Simulation summary

We ran r2SCAN+rVV10 on ordered Mg₀.₈Zn₀.₂Se (Cmc2₁) and found that its volume is 25.3 Å^3/atom. When Ca₃Al₈ZrO₁₆ (Cm) is calculated with r²SCAN, the volume is 10.3 Å^3/atom. We ran r2SCAN+rVV10 on Cd4Se3S (Pmn21) and found that its volume is 27.5 Å^3/atom. We ran r²SCAN on NaBa₃O (P6₃/mmc) and found that its volume is 41.8 Å^3/atom. When In36TcTe17Se18 (P3m1) is calculated with r2SCAN+rVV10, the volume is 31.7 Å^3/atom. We ran r²SCAN on Nd₂Sn₂O₇ (Fd3̄m) and found that its volume is 13.6 Å^3/atom. We ran r²SCAN on BaSrInSbO6 (F-43m) and found that its volume is 13.9 Å^3/atom. We ran r²SCAN on Ce₃Ni₆Si₂ (Im3̄m) and found that its volume is 15.3 Å^3/atom. When it is measured, the volume is 15.80 Å³/atom (diffraction). We ran r²SCAN on ZrNi₅B₂ (Immm) and found that its volume is 10.4 Å^3/atom. We ran r²SCAN on K₂Sr₃Br₈ (C2) and found that its volume is 38.4 Å^3/atom. When Hf₂MoIn (Fm3̄m) is calculated with r²SCAN, the volume is 19.7 Å^3/atom. When ScBr (R3̄m) is calculated with r²SCAN, the volume is 26.8 Å^3/atom. When NaLiTe (Pnma) is calculated with r2SCAN+rVV10, the volume is 24.1 Å^3/atom. Measurements on it find a volume of 25.07 Å³/atom (diffraction). We ran vdW-DF3-opt2 on PmHO (R3̄m) and found that its volume is 14.1 Å^3/atom. When ordered GeTe₀.₂Se₀.₈ (Cm) is calculated with r2SCAN+rVV10, the volume is 23.9 Å^3/atom. We ran r2SCAN+rVV10 on Er₃CuSiS₇ (P6₃) and found that its volume is 19.4 Å^3/atom. We ran r²SCAN on 6H-BaRuO₃ (P6₃/mmc) and found that its volume is 13.4 Å^3/atom. Experimentally, BaRuO3 (R-3m) has a volume of 13.78 Å³/atom (diffraction). We ran HSEsol on AgAlS₂ (P3m1) and found that its volume is 17.9 Å^3/atom. As measured, AgAlS2 (P3m1) has a volume of 18.14 Å³/atom (diffraction). When W₂N (P6₃/mmc) is calculated with r2SCAN+rVV10, the volume is 12.0 Å^3/atom. When Ta₂Mn₃Si (P6₃/mmc) is calculated with r²SCAN, the volume is 13.5 Å^3/atom. When GaSbO₂ (P6₃/mmc) (non-spin-polarized) is calculated with r²SCAN, the volume is 13.6 Å^3/atom. We ran r2SCAN+rVV10 on Mg₂Be₁₇ (R3̄m) and found that its volume is 9.3 Å^3/atom. When K₃SbS₃ (P2₁3) is calculated with r²SCAN, the volume is 30.5 Å^3/atom. When TiTa₂Mo (Immm) is calculated with r²SCAN, the volume is 17.1 Å^3/atom. We ran r²SCAN on Ho5Si3C (P63/mcm) and found that its volume is 21.6 Å^3/atom. When Ba₂CaWO₆ (Fm3̄m) is calculated with PBE0, the volume is 14.8 Å^3/atom. Measurements on Ba2CaWO6 (I4/m) find a volume of 14.81 Å³/atom (diffraction). When BaLaCuSe₃ (Pnma) is calculated with r2SCAN+rVV10, the volume is 27.7 Å^3/atom. When TlMo₃Se₃ (P6₃/m) is calculated with r²SCAN, the volume is 23.2 Å^3/atom. When Ga15BAs12P4 (R3m) is calculated with r2SCANh, the volume is 21.3 Å^3/atom. When Zn₂OSe (I4̄2d) is calculated with r²SCAN, the volume is 16.4 Å^3/atom. We ran r2SCAN+rVV10 on Li2Mn3I8 (R-3m) and found that its volume is 32.8 Å^3/atom. When Pt₂MnSi (Cmcm) is calculated with r²SCAN, the volume is 14.9 Å^3/atom.